Calculated properties

| compound | symmetry | system | theory | remark | result | measured |
|---|---|---|---|---|---|---|
| In2AlN3 | P-3m1 | +2.4% biaxial strain in the (0001) plane, other dimensions held | PET-MAD-S 1.6 (machine-learned potential) | - | energy relative to the unstrained cell 19.89 meV/atom; mean in-plane stress, positive in tension 11.27 GPa | - |
| Ga2Se3 | I41md | - | WC | - | volume 27.7 Å³ per atom | Ga2Se3 (Cc): volume = 24.56 Å³/atom (diffraction) |
| InAl3SbAs3 | P3m1 | +3% biaxial strain in (10-10), no Poisson relaxation | HSE06 | - | theoretical band gap 0.73 eV | - |
| CoPd2Si6 | P-3m1 | - | HSE06 | - | theoretical band gap 0.00 eV | - |
| SrAg4P2 | R-3m | - | PET-OMat-S (machine-learned potential) | - | bulk modulus 66 GPa | - |
| Ga2BN2As | Imm2 | - | SCAN+rVV10 | - | volume 12.1 Å³ per atom | - |
| CdZn3Te4 | R3m | uniaxially strained by +4.5% along [11-20] | PBE0 | - | theoretical band gap 2.40 eV | - |
| FeCoB2 | Imm2 | - | HSE06 | doubtful: a missing or small moment may come from starting with too little spin, or none; without LO-TO splitting | highest zone-center phonon frequency 861 cm⁻¹ | - |
| MgCd2Zn5Te8 | P3m1 | - | HSE06 | - | theoretical band gap 1.89 eV | - |
| Mg2HfZrN4 | P2/m | biaxially strained by +3.6% in the (010) plane | DSH | - | theoretical smallest direct gap 2.144 eV | - |
| Ni2CuIn | I4/mmm | - | r2SCAN | - | resistivity at 300 K 4.5 μΩ cm | - |
| KTlI2 | R3m | - | WC | without LO-TO splitting | highest zone-center phonon frequency 114 cm⁻¹ | - |
| Al4N3Sb | Pmm2 | cell parameters taken from Al4N3As | LDA | - | density of states within about 0.2 eV of the Fermi level 0.118 states/eV per atom | - |
| YCu2Ga3 | P6/mmm | - | PET-MAD-S 1.6 (machine-learned potential) | - | elastic constant C44 48.80 GPa; Poisson's ratio (Hill average) 0.258; longitudinal speed of sound in a polycrystal 4.537 km/s; transverse speed of sound in a polycrystal 2.590 km/s; elastic Debye temperature 339.1 K | - |
| Zn4SSeTe2 | P3m1 | - | r2SCAN | - | hole mass (harmonic mean over directions) 0.296 m_e | - |
| LiH3S2 | C2/m | - | HSE06+D3 | - | density 1.248 g/cm³; mean distance to the nearest neighbour 1.533 Å; lattice constant a 9.536 Å; lattice constant b 10.37 Å; lattice constant c 4.211 Å; β of the conventional cell 108.6 ° | - |
| RuPt2 | P-3m1 | - | PBEsol | - | theoretical band gap 0.00 eV | - |
| ErPtBi | F-43m | +1% biaxial strain in the (001) plane | HSE06 | - | net magnetic moment 1.00 μB per atom | - |
| YMoO3 | Pnma | uniaxially strained by +2.4% along [001] | PBEsol | not the ground state | density of states within about 0.4 eV of the Fermi level 0.508 states/eV per atom; spin polarisation near the Fermi level 27.01 %; largest spin moment on one atom 0.466 μB | - |
| Cu2CdGeSSe3 | Cm | pressurized to 1 GPa | HSE06 | - | theoretical band gap 1.12 eV | - |
| KSnH | Ama2 | - | BLYP | - | volume 30.6 Å³ per atom | - |
| Cs2RbCl3 | P-3m1 | - | PBEsol | - | theoretical band gap 4.89 eV | - |
| YCu5 | F-43m | - | PET-OMat-S (machine-learned potential) | - | volume 14.4 Å³ per atom | YCu5 (P6/mmm): volume = 14.76 Å³/atom (diffraction) |
| PtPd2Ga | Fmmm | - | r2SCAN | - | density 13.36 g/cm³; mean distance to the nearest neighbour 2.561 Å; lattice constant a 7.440 Å; lattice constant b 7.730 Å; lattice constant c 8.262 Å; mean distance from the Ga site to its 12 nearest neighbours 2.777 Å | - |